First-principles data

1. monoclinic Ge₂Sc₂SeTe₄(010) slab (#8), 5.8 Å film: PBEsol calculated band gap 1.2 eV
2. trigonal Y₂CH₂ (#164): r2SCAN calculated band gap 0.0 eV
3. tetragonal bismuth oxyselenide(101) slab (#139), 3.7 Å film: PBE+D4 calculated band gap 1.7 eV
4. B2NP (R3m), (11-20) surface, 8.7 Å film: LDA (remark: doubtful: the gap is so narrow that the bands may be crossed or inverted) calculated band gap 0.1 eV
5. cubic cuprous oxide(111) slab (#224), 9.7 Å film: HSE06 calculated band gap 1.9 eV; vs experiment: bulk Cu2O (Pn-3m): band gap = 2.17 eV (0 K, direct)
6. WMo2S6 (Cm), sheet, 4 layers: r2SCAN+D3(BJ) calculated band gap 1.0 eV
7. monoclinic H₄MnO₂BrCl (#8): LDA (remark: not the ground state) calculated band gap 1.9 eV
8. rhombohedral GaAl₃PAs₃ (#160): PBE calculated band gap 1.1 eV
9. rhombohedral In₂AlGaS₆ (#146): PW91 calculated band gap 0.7 eV
10. rhombohedral Ba₂PCl(112̄0) slab (#166), 9.2 Å film: HSE06@PBE calculated band gap 1.8 eV
11. orthorhombic YSc₄GaN₆ (#65): HSEsol calculated band gap 1.2 eV
12. trigonal InSc₂N₃ (#156): optB88-vdW calculated band gap 1.9 eV
13. rhombohedral PbBrI (#160), two-dimensional crystal, 2 layers: rev-vdW-DF2 calculated band gap 2.5 eV
14. HfGa2-type TiAl₂(001) slab, 12.2 Å film: r2SCAN+rVV10 calculated band gap 0.0 eV
15. orthorhombic MoSSe (#62): rVV10 calculated band gap 0.8 eV; vs experiment: MoSSe (Janus 1H monolayer, P3m1): optical gap = 1.75 eV (monolayer, 77 K, photoluminescence)
16. hexagonal cadmium telluride(101̄0) slab (#186), 7.9 Å film: LDA calculated band gap 1.3 eV; vs experiment: CdTe (P63mc): band gap = 1.47 eV (film, UV-Vis absorption)